Calculated properties

CuH2KO2 (space group Pm) by r2SCAN -> electron effective mass m* 0.62 m_e
HfN4Nb3 (space group R-3m) by SCAN -> near-Fermi-level density of states (DOS, window half-width ≈ 0.2 eV) 0.415 states/eV per atom
Al3As4Ga4P3 (space group R3m) by PET-MAD-S 1.6 (machine-learned potential) -> average volume per atom 21.8 Å³ per atom
trigonal tellurium (space group P3221) by PBE+D3(BJ) -> average volume per atom 32.1 Å³ per atom [observed: volume = 33.99 Å³/atom (diffraction)]
MgGeN2 (space group R3m) by PBE (remark: doubtful: the gap is so narrow that the bands may be crossed or inverted) -> theoretical VBM–CBM gap 0.10 eV [observed: MgGeN2 (Pna21): band gap = 4.28 eV (film, optical transmittance)]
Cs2SnI6 (space group Fm-3m), +1% uniaxial strain along [001] by PBEsol -> average volume per atom 43.0 Å³ per atom [observed: unstrained Cs2SnI6 (Fm-3m): volume = 43.67 Å³/atom (293 K, diffraction)]
KN2O8Sb (space group R-3), +3% biaxial strain in the (0001) plane, other dimensions held by PBE -> theoretical min. direct gap 2.147 eV
NaTl-type InLi, on the lattice of LiCd by LDA -> near-Fermi-level density of states (DOS, window half-width ≈ 0.2 eV) 0.134 states/eV per atom
GaBP2 (space group R3m) by PBE -> formation energy -0.15 eV atom⁻¹
AsGa2In3P4 (space group R3m), +1.5% uniaxial strain along [0001], other dimensions held by PBE -> E(ε) − E(0) 2.063 meV/atom, σ_uniaxial (tensile > 0) 1.841 GPa
TiW (space group Cmmm), -1% biaxial strain in the (001) plane by PET-OMat-S (machine-learned potential) -> E(ε) − E(0) 2.241 meV/atom, average in-plane stress (tensile positive) -2.300 GPa
CdMg2O6Zn3 (space group Pmmm), +1.6% biaxial strain in the (001) plane by PBEsol -> E(ε) − E(0) 4.711 meV/atom, average in-plane stress (tensile positive) 4.722 GPa
HfPdSiW (space group Pmmm) by PET-OMAD-S (machine-learned potential) -> average volume per atom 15.6 Å³ per atom
BaGeO6SrZr (space group F-43m), on the lattice of BaSrZrSnO6 by r2SCAN -> mean nearest-neighbour distance 2.191 Å, average distance from the Ge site to its 6 nearest neighbors 1.986 Å
Ba2O6PbTi (space group P4/mmm) by HSEsol -> theoretical min. direct gap 2.059 eV
CaO6SrTi2 (space group Pmm2), -1.5% biaxial strain in the (001) plane by PBE (remark: doubtful) -> direction-averaged hole mass mh (harmonic mean) 1.409 m_e
AuAgPb3 (space group C2), -4.5% uniaxial strain along [001] by r2SCAN -> longest Pb bond length in the first coordination shell 3.780 Å, ⟨ε⊥⟩ 2.822 %
PdSi4Ti3 (space group Pm), +2% biaxial strain in the (001) plane, other dimensions held by LAK -> near-Fermi-level density of states (DOS, window half-width ≈ 0.2 eV) 0.581 states/eV per atom
C2TaW3 (space group P63/mmc) by PBE -> near-Fermi-level density of states (DOS, window half-width ≈ 0.4 eV) 0.653 states/eV per atom
ordered Ga0.5Al0.5As (space group F-43m) by GFN1-xTB (tight binding) -> energy per atom referenced to the R3m atomic arrangement 0.060 meV/atom
Sn (space group Pm-3m) by PET-OMAD-S (machine-learned potential) -> average volume per atom 27.8 Å³ per atom [observed: Sn (I41/amd): volume = 27.06 Å³/atom (298 K, diffraction)]
AlGaIn2O6 (space group R3), +3% biaxial strain in the (10-10) plane by SevenNet-0+D3(BJ) (machine-learned potential) -> E(ε) − E(0) 15.88 meV/atom, average in-plane stress (tensile positive) 7.414 GPa
CsCl-type CoHf by PBEsol (remark: not the ground state) -> net magnetization 0.20 μB per atom
LiPt2Sn (space group Fm-3m) by PET-MAD-S 1.6 (machine-learned potential) -> formation energy -0.61 eV atom⁻¹
AsAu3Ca3PSb (space group P-6) by PBEsol+D3 (remark: doubtful) -> near-Fermi-level density of states (DOS, window half-width ≈ 0.2 eV) 0.067 states/eV per atom
Nb4AsP3 (space group C2), +1% uniaxial strain along [010] by BLYP (remark: doubtful) -> near-Fermi-level density of states (DOS, window half-width ≈ 0.2 eV) 0.157 states/eV per atom
Al4AsP3 (space group P-43m) by r2SCAN -> bulk modulus B 87 GPa
NbO6TiV (space group Cm), -3% biaxial strain in the (001) plane by PBE -> largest single-site spin moment (m_max) 1.553 μ_B, E(ε) − E(0) 17.96 meV/atom, average in-plane stress (tensile positive) -7.668 GPa
ordered Ge1.5Si1.5N4 (space group P3), +3% biaxial strain in the (11-20) plane, other dimensions held by PBEsol -> direction-averaged hole mass mh (harmonic mean) 1.499 m_e, average in-plane stress (tensile positive) 13.08 GPa
Cl2MoN2W (space group P-6m2), at 5 GPa by r2SCAN+rVV10 -> theoretical VBM–CBM gap 0.00 eV
Si4Sn3Ge (space group P-43m) by r2SCAN -> average volume per atom 25.7 Å³ per atom
ordered Ta0.25Nb0.75N (space group P-6m2) by PBEsol -> average volume per atom 10.6 Å³ per atom